Calculated properties

Within r2SCAN, Y2IrO6 [P321] is found to have a shear modulus μ of 42 GPa and a Young's modulus of elasticity of 114 GPa. Ir7Tc [Fm-3m, no. 225] was studied in r2SCAN, where its shear modulus μ equals 241 GPa and its Young's modulus of elasticity equals 595 GPa. The (111) surface of V2C [Pbcn] was studied in LDA, where its vacuum work function equals 3.85 eV. The (0001) surface of Al3C4Hf2 [P6_3/mmc, no. 194] was studied in the study of adsorption in HSE06 (starting from r²SCAN's structures), where its E_ads(O) from HSE06 equals -1.344 eV. Within r²SCAN+rVV10, LuSc2 [Cmcm] is found to have a shear modulus μ of 37 GPa and a Young's modulus of elasticity of 91 GPa. MgS2Y4 [Cmcm, no. 63] was studied in PBEsol, where its shear modulus μ equals 31 GPa and its Young's modulus of elasticity equals 80 GPa. MAX-phase CGaNb2 was studied in r²SCAN, quasi-harmonic to first order, where its direction-averaged linear expansion coefficient αL(300 K) computed with the r2SCAN functional equals 6.9 ppm/K, its linear thermal expansivity α averaged from 300 K to 1000 K using the r2SCAN meta-GGA equals 7.7 ppm/K, its Grüneisen γ (300 K, r²SCAN) equals 1.58 and its r2SCAN thermal pressure coefficient at 300 K equals 3.79 MPa/K. Al2Ge2O8Sr [C2/c, no. 15] was studied in HSE06, where its theoretical bandgap energy equals 5.77 eV. ordered Hg0.25Cd0.75Se [P-43m, no. 215] was studied in G0W0 with spin-orbit coupling, where its theoretical bandgap energy equals 1.03 eV. The (112) surface of GePd2 [I4/mmm, no. 139] was studied in r2SCAN, where its vacuum work function equals 4.72 eV. Within r²SCAN+rVV10, defect chalcopyrite Ga2HgSe4 [I-4, no. 82] is found to have a formation energy of -0.60 eV/atom. The (21-1) surface of Si24Ta11W [C2, no. 5] was studied in r2SCAN, where its surface energy equals 2.08 J m-2. ordered CuGaTe0.5Se1.5 [C2, no. 5] was studied in HSE06, where its theoretical smallest direct gap equals 1.30 eV and its theoretical band gap with SOC equals 1.19 eV. Al2MnPu [Cmcm, no. 63] was studied in r2SCAN, where its formation energy equals -0.39 eV/atom. Cu7Ni3 [C2/m, no. 12] was studied in r2SCAN, where its atomic volume equals 11.1 Å³/atom. Within r²SCAN+rVV10, the (001) surface of AgO8V3 [C2/m, no. 12] (remark: about 1.4 eV more on a face of like energy) is found to have a semi-local DFT electron affinity (EA) of 5.54 eV and a VBM depth below vacuum (semi-local functional) of 5.88 eV. Ni8MnRh15O32 [P1] was studied in r²SCAN+U, where its atomic volume equals 11.0 Å³/atom. fresnoite (Ba2O8Si2Ti) was studied in HSE06, where its formation energy equals -3.15 eV/atom. The (10-10) surface of Al3Hf4 [P6/mmm, no. 191] was studied in r2SCAN, where its adsorption energy of the undissociated H2 molecule with the r²SCAN meta-GGA equals -0.56 eV. Within r2SCAN, Al2LiMgPd2 [P-3m1, no. 164] is found to have a theoretical density of 5.64 g/cm³, a signed distance to the hull of all other phases (positive above) of -12 meV atom⁻¹, a cohesive energy of the solid of 3.82 eV/atom and an electronic density of states at the Fermi level N(EF) of 0.24 per eV per atom. The (10-10) surface of O2RbSc [P6_3/mmc, no. 194] was studied in r2SCAN, where its surface energy equals 0.70 J m-2. Within r2SCAN, β-brass (CuZn) is found to have a magnetization M of 0.00 μ_B/atom. The (13-1) surface of Si24Ta11Zr [C2, no. 5] was studied in r2SCAN, where its surface energy equals 2.27 J m-2. In experiments on Ga2S3 (Cc), the bulk modulus is 49 GPa (powder, high-pressure X-ray diffraction data of Lai et al.). Within HSE06, monoclinic Ga2S3 [Cc] is found to have a Heyd–Scuseria–Ernzerhof (HSE06) bulk modulus B of 34 GPa, an elastic shear modulus μ at the HSE06 level of 25 GPa and a HSE06 Young's modulus of 61 GPa. The (100) surface of Se2Ti [Fd-3m, no. 227] was studied in r2SCAN (remark: on (100), nearest to Se), where its dissociative chemisorption energy of H2 with fragments on neighbouring sites at the r²SCAN level equals 0.24 eV. Within r2SCAN, the (112) surface of AgCa2Ga7 [P-4m2, no. 115] is found to have a surface energy of 0.79 J m-2. The (011) surface of MnV2O5 [Cmcm] was studied in r²SCAN+rVV10, where its VBM depth below vacuum (semi-local functional) equals 6.01 eV and its semi-local DFT electron affinity (EA) equals 4.53 eV. AgHf3Re2 [P4/mmm, no. 123] was studied in r2SCAN, where its formation energy equals -0.30 eV/atom. The (001) surface of Hf2Sb3Sn [P-4m2, no. 115] was studied in r²SCAN+rVV10, where its surface energy equals 1.09 J m-2. The (041) surface of CoFe2Pt5 [Pbam, no. 55] was studied in r2SCAN, where its adsorption energy of the undissociated CO2 molecule with the r²SCAN meta-GGA equals -0.37 eV. Within r²SCAN+rVV10, Li2MnBr6 [R-3] is found to have an exfoliation energy per unit area of 13.3 meV Å⁻². AuCu8Ga7O16 [P1, no. 1] was studied in r2SCAN, where its formation energy equals -1.23 eV/atom.